First-principles data

GaAl2As3 (P3m1, no. 156), -1% biaxial strain in the (11-20) plane | HSE06@PBE | computed band gap 1.86 eV
CuGaSSe (Cc), at 8 GPa | DFT-PBEsol | volume 18.2 Å³/atom
Zn3Bi2S2Cl8 (C2/m) | r²SCAN+D3(BJ) | formation energy -1.08 eV/atom
TiMn2NbO8 (Cmmm) | DFT (r2SCAN) (remark: not the ground state; doubtful: differences from other cells or methods may come from unequal k-meshes, smearings or other settings) | largest spin moment on one atom 2.872 μB
Sc2Se2Te, 2D form, +1.2% biaxial strain in its plane | PBE+SOC | hole mass (harmonic mean over directions) 0.167 m_e | energy relative to the unstrained cell 2.339 meV/atom | mean in-plane stress, positive in tension 1.107 N/m
Ge2Bi2SeSTe3 (Cm, no. 8) | DFT-PBE (remark: doubtful: the gap is so narrow that the bands may be crossed or inverted) | computed band gap 0.11 eV
wurtzite GaP (P6_3mc, no. 186) | DFT-PBE | density 4.008 g/cm³ | mean distance to the nearest neighbour 2.381 Å | lattice constant a 3.881 Å | lattice constant c 6.396 Å | mean distance from the P site to its 4 nearest neighbours 2.384 Å [measured: GaP (P63mc): a = 3.842, c = 6.335 Å (nanostructure, synchrotron X-ray diffraction); GaP (zinc blende, F-43m): density 4.138 g/cm³]
D03-ordered Fe3Al | MEAM (force field) | lowest optical phonon at the zone centre (negative if imaginary) 232.3 cm⁻¹
Nb5S8, 2D form, +0.8% biaxial strain in its plane | PET-OMAD-S (machine-learned potential) | energy relative to the unstrained cell 1.465 meV/atom | mean in-plane stress, positive in tension 2.022 N/m
ordered Hf0.25Zr0.75O2 (Immm, no. 71), on the lattice of HfTi3O8 | DFT-PBEsol | computed smallest direct gap 3.741 eV
RuCo3 (R-3m), -3% biaxial strain in the (0001) plane | DFT-PBEsol | lattice constant a 2.459 Å | lattice constant c 24.63 Å | density 10.73 g/cm³ | mean distance to the nearest neighbour 2.441 Å | shortest distance from Co to its first shell of neighbours 2.435 Å | longest distance from Co to its first shell of neighbours 2.557 Å
Rh3Co3Al2 (P-6m2, no. 187) | DFT-PBEsol | spin polarisation near the Fermi level -41.57 % | largest spin moment on one atom 1.486 μB